{"compound": "K4HF3", "space_group": "P4/mmm", "method": "DFT (PBEsol)", "single-crystal elastic constant C13 [GPa]": 11.69, "single-crystal elastic constant C33 [GPa]": 58.50, "single-crystal elastic constant C44 [GPa]": 12.62}
{"compound": "HfZrGe2O8", "space_group": "I-4m2", "method": "DFT (PBEsol)", "single-crystal elastic constant C13 [GPa]": 142.7, "single-crystal elastic constant C33 [GPa]": 446.7, "single-crystal elastic constant C44 [GPa]": 88.09, "Voigt-Reuss-Hill Poisson ratio ν_VRH": 0.317, "isotropic aggregate V_P [km s⁻¹]": 7.102, "aggregate shear-wave velocity V_S [km s⁻¹]": 3.675}
{"compound": "CdAl2", "space_group": "P-3m1", "method": "DFT-LDA", "single-crystal elastic constant C13 [GPa]": 62.35, "single-crystal elastic constant C33 [GPa]": 90.79, "single-crystal elastic constant C44 [GPa]": 12.14, "Voigt-Reuss-Hill Poisson ratio ν_VRH": 0.407, "isotropic aggregate V_P [km s⁻¹]": 4.323, "aggregate shear-wave velocity V_S [km s⁻¹]": 1.714}
{"compound": "InGaAlN3", "space_group": "P3m1", "method": "DFT (PBE)", "single-crystal elastic constant C13 [GPa]": 78.46, "single-crystal elastic constant C33 [GPa]": 456.4, "single-crystal elastic constant C44 [GPa]": 107.1, "Voigt-Reuss-Hill Poisson ratio ν_VRH": 0.253, "isotropic aggregate V_P [km s⁻¹]": 7.299, "aggregate shear-wave velocity V_S [km s⁻¹]": 4.197}
{"compound": "Al3AsSb2", "space_group": "P3m1", "method": "DFT (PBE)", "single-crystal elastic constant C13 [GPa]": 27.60, "single-crystal elastic constant C33 [GPa]": 108.8, "single-crystal elastic constant C44 [GPa]": 27.77}
{"compound": "B6N5As", "space_group": "R32", "method": "rVV10", "single-crystal elastic constant C13 [GPa]": -0.54, "single-crystal elastic constant C33 [GPa]": 31.57, "single-crystal elastic constant C44 [GPa]": 1.13, "Voigt-Reuss-Hill Poisson ratio ν_VRH": 0.252}
{"compound": "NiAl", "space_group": "R-3m", "system": "started as C2/m", "method": "DFT (PBE)", "single-crystal elastic constant C13 [GPa]": 85.28, "single-crystal elastic constant C33 [GPa]": 323.8, "single-crystal elastic constant C44 [GPa]": 62.98, "energy relative to the CuPt-type phase [meV atom⁻¹]": 1.01, "Voigt-Reuss-Hill Poisson ratio ν_VRH": 0.314, "isotropic aggregate V_P [km s⁻¹]": 6.288, "expt.": "NiAl (Pm-3m): Poisson's ratio 0.313 (298 K)"}
{"compound": "YAlN2", "space_group": "P4/mmm", "method": "DFT (PBE)", "single-crystal elastic constant C13 [GPa]": 98.41, "single-crystal elastic constant C33 [GPa]": 331.8, "single-crystal elastic constant C44 [GPa]": 143.8}
{"compound": "ScAlN2", "space_group": "P-4m2", "method": "DFT (PBEsol)", "single-crystal elastic constant C13 [GPa]": 144.1, "single-crystal elastic constant C33 [GPa]": 226.9, "single-crystal elastic constant C44 [GPa]": 69.92, "Voigt-Reuss-Hill Poisson ratio ν_VRH": 0.346, "isotropic aggregate V_P [km s⁻¹]": 8.556, "aggregate shear-wave velocity V_S [km s⁻¹]": 4.148}
{"compound": "SnSi4C5", "space_group": "P3m1", "method": "DFT (PBE)", "single-crystal elastic constant C13 [GPa]": 54.90, "single-crystal elastic constant C33 [GPa]": 472.7, "single-crystal elastic constant C44 [GPa]": 125.8}
{"compound": "MgGeN2", "space_group": "R-3m", "method": "DFT (PBE)", "single-crystal elastic constant C13 [GPa]": 42.17, "single-crystal elastic constant C33 [GPa]": 400.1, "single-crystal elastic constant C44 [GPa]": 125.2, "Voigt-Reuss-Hill Poisson ratio ν_VRH": 0.178, "isotropic aggregate V_P [km s⁻¹]": 8.429, "aggregate shear-wave velocity V_S [km s⁻¹]": 5.274}
{"compound": "brucite (MgH2O2)", "method": "DFT-LDA", "single-crystal elastic constant C13 [GPa]": 23.23, "single-crystal elastic constant C33 [GPa]": 112.8, "single-crystal elastic constant C44 [GPa]": 37.10, "Voigt-Reuss-Hill Poisson ratio ν_VRH": 0.216, "expt.": "C13 12 GPa (brucite, trigonal, single crystal, 300 K, Brillouin scattering), C33 46.3 GPa (brucite, trigonal, single crystal, 300 K, Brillouin scattering), C44 21.7 GPa (brucite, trigonal, single crystal, 300 K, Brillouin scattering)"}
{"compound": "HfTaC2", "space_group": "P4/mmm", "method": "optB88-vdW", "single-crystal elastic constant C13 [GPa]": 116.2, "single-crystal elastic constant C33 [GPa]": 615.8, "single-crystal elastic constant C44 [GPa]": 189.6, "Voigt-Reuss-Hill Poisson ratio ν_VRH": 0.201, "isotropic aggregate V_P [km s⁻¹]": 6.433, "aggregate shear-wave velocity V_S [km s⁻¹]": 3.935}
{"compound": "PtCuAl2", "space_group": "P4/mmm", "method": "DFT (PBEsol)", "single-crystal elastic constant C13 [GPa]": 158.6, "single-crystal elastic constant C33 [GPa]": 184.3, "single-crystal elastic constant C44 [GPa]": 92.59, "Voigt-Reuss-Hill Poisson ratio ν_VRH": 0.365, "isotropic aggregate V_P [km s⁻¹]": 4.962, "aggregate shear-wave velocity V_S [km s⁻¹]": 2.288}
{"compound": "Zn2SeTe", "space_group": "P3m1", "method": "DFT (PBE)", "single-crystal elastic constant C13 [GPa]": 26.04, "single-crystal elastic constant C33 [GPa]": 95.72, "single-crystal elastic constant C44 [GPa]": 19.74}
{"compound": "Be2PI", "space_group": "P3m1", "method": "PBE+D3(BJ)", "single-crystal elastic constant C13 [GPa]": 4.51, "single-crystal elastic constant C33 [GPa]": 45.60, "single-crystal elastic constant C44 [GPa]": 9.94, "Voigt-Reuss-Hill Poisson ratio ν_VRH": 0.240}
{"compound": "Li2TaNbO6", "space_group": "R-3", "method": "DFT (PBEsol)", "single-crystal elastic constant C13 [GPa]": 104.9, "single-crystal elastic constant C33 [GPa]": 285.3, "single-crystal elastic constant C44 [GPa]": 111.3, "Voigt-Reuss-Hill Poisson ratio ν_VRH": 0.227, "isotropic aggregate V_P [km s⁻¹]": 6.834, "aggregate shear-wave velocity V_S [km s⁻¹]": 4.062}
{"compound": "MgAg2SiS4", "space_group": "I-4", "method": "BLYP", "single-crystal elastic constant C13 [GPa]": 43.46, "single-crystal elastic constant C33 [GPa]": 62.18, "single-crystal elastic constant C44 [GPa]": 21.44}
{"compound": "Ga2AlP2As", "space_group": "P3m1", "method": "r2SCAN meta-GGA", "single-crystal elastic constant C13 [GPa]": 38.73, "single-crystal elastic constant C33 [GPa]": 173.2, "single-crystal elastic constant C44 [GPa]": 46.17, "Voigt-Reuss-Hill Poisson ratio ν_VRH": 0.240, "estimated Vickers hardness (empirical correlation) [GPa]": 7.920, "isotropic aggregate V_P [km s⁻¹]": 6.218}
{"compound": "NiRu", "space_group": "P4/mmm", "method": "r2SCAN meta-GGA", "single-crystal elastic constant C13 [GPa]": 221.8, "single-crystal elastic constant C33 [GPa]": 354.3, "single-crystal elastic constant C44 [GPa]": 189.8, "Voigt-Reuss-Hill Poisson ratio ν_VRH": 0.305, "isotropic aggregate V_P [km s⁻¹]": 6.334, "aggregate shear-wave velocity V_S [km s⁻¹]": 3.354}
{"compound": "LiMgH2", "space_group": "P4/mmm", "system": "at 10 GPa", "method": "r²SCAN+D3(BJ)", "single-crystal elastic constant C13 [GPa]": 30.67, "single-crystal elastic constant C33 [GPa]": 108.7, "single-crystal elastic constant C44 [GPa]": 14.32, "Voigt-Reuss-Hill Poisson ratio ν_VRH": 0.322, "isotropic aggregate V_P [km s⁻¹]": 8.544, "aggregate shear-wave velocity V_S [km s⁻¹]": 4.379}
{"compound": "YSc2GaN4", "space_group": "I4/mmm", "method": "DFT (PBEsol)", "single-crystal elastic constant C13 [GPa]": 135.4, "single-crystal elastic constant C33 [GPa]": 385.3, "single-crystal elastic constant C44 [GPa]": 128.2, "Voigt-Reuss-Hill Poisson ratio ν_VRH": 0.240, "isotropic aggregate V_P [km s⁻¹]": 8.131, "aggregate shear-wave velocity V_S [km s⁻¹]": 4.753}
{"compound": "Ga5P4As", "space_group": "R3m", "method": "DFT (PBEsol)", "single-crystal elastic constant C13 [GPa]": 38.38, "single-crystal elastic constant C33 [GPa]": 168.3, "single-crystal elastic constant C44 [GPa]": 45.18, "Voigt-Reuss-Hill Poisson ratio ν_VRH": 0.242, "estimated Vickers hardness (empirical correlation) [GPa]": 7.695, "isotropic aggregate V_P [km s⁻¹]": 5.821}
{"compound": "Al2PAs", "space_group": "R3m", "method": "DFT (PBE)", "single-crystal elastic constant C13 [GPa]": 37.28, "single-crystal elastic constant C33 [GPa]": 149.1, "single-crystal elastic constant C44 [GPa]": 38.23, "Voigt-Reuss-Hill Poisson ratio ν_VRH": 0.257, "estimated Vickers hardness (empirical correlation) [GPa]": 6.533, "isotropic aggregate V_P [km s⁻¹]": 6.642}